Task: estimate the PET-OMat-S (machine-learned potential) result for Y$_2$ScInN$_4$ (P2/m) (-2.4% (001) biaxial strain, out-of-plane dimension fixed).
Answer: energy relative to the unstrained structure 20.76 meV atom⁻¹ and average of the two in-plane principal stresses (tension taken as positive) -10.74 GPa

Q: What does MACE-MPA-0 (machine-learned potential) give for Mg2TiSiO6 (R3)?
A: The B$_0$ is 168 GPa.

Task: estimate the LDA result for CuAlO$_2$ (P4/mmm).
Answer: volume per atom 10 A^3/atom
In the lab, CuAlO2 (R-3m) shows a volume of 10.04 Å³/atom (diffraction).

Q: What does revTPSS give for GeSi$_9$ (I$\bar{4}$m2) (remark: doubtful: it includes the strain energy of another functional's geometry)?
A: The formation enthalpy is 0.0 eV per atom.

Q: What does PET-OMAD-S (machine-learned potential) give for NbVN$_2$ (P3m1)?
A: The second-order elastic constant C$_{11}$ is 250.0 GPa, the second-order elastic constant C$_{12}$ is 205.2 GPa, the second-order elastic constant C$_{13}$ is 214.8 GPa, the second-order elastic constant C$_{33}$ is 404.1 GPa and the second-order elastic constant C$_{44}$ is -25.65 GPa.

Q: What does rev-vdW-DF2 give for Ta$_2$Mo$_2$SeTe$_7$ (P3m1)?
A: The formation enthalpy is -0.3 eV per atom.

Q: What does LAK give for HfSi$_3$O$_8$ (P3) (1.5 GPa)?
A: The hole effective mass (harmonic mean over directions) is 2.270 m_0.

Q: What does r2SCAN+rVV10 give for SrTiO3 (R3m)?
A: The volume per atom is 12 A^3/atom.
In experiments on SrTiO3 (Pm-3m), the volume is 11.91 Å³/atom (diffraction).

Q: What does LDA give for Cd$_3$ZnS$_4$ (P$\bar{4}$3m) (6 GPa)?
A: The lattice parameter a is 5.523 Å, the crystallographic density D$_x$ is 5.234 g/cc, the average nearest-neighbor distance ⟨d$_{NN}$⟩ is 2.326 Å, the shortest S–neighbor distance in the first coordination shell is 2.258 Å, the maximum first-shell bond length around sulfur is 2.439 Å and the change in cell volume is -6.782 %.

Q: What does PBEsol give for TiSiO$_4$ (Cmmm)?
A: The conduction-band effective mass is 0.82 m_0.

Task: estimate the PBE0@PBE result for a nanosheet of GeP (-1% in-plane biaxial strain).
Answer: CBM depth below vacuum 3.3 eV

Task: estimate the PBE result for TiWCN (R3m).
Answer: volume per atom 10 A^3/atom

Task: estimate the PBE result for Pt$_7$NiGe$_2$Si$_6$ (Pm).
Answer: DOS within ~0.4 eV of E$_F$ 0.261 states/eV per atom

Q: What does PBE+D3 give for CuPt-type Ga$_2$AsSb?
A: The volume per atom is 27 A^3/atom.

Task: estimate the PBE result for Ni$_2$Cu$_3$Al$_2$ (R3m).
Answer: DOS within ~0.2 eV of E$_F$ 0.480 states/eV per atom

Task: estimate the PBEsol result for La$_2$RuAlO$_6$ (P4/mmm) (3 GPa).
Answer: DOS within ~0.2 eV of E$_F$ 0.348 states/eV per atom and spin polarization P close to the Fermi level -4.12 %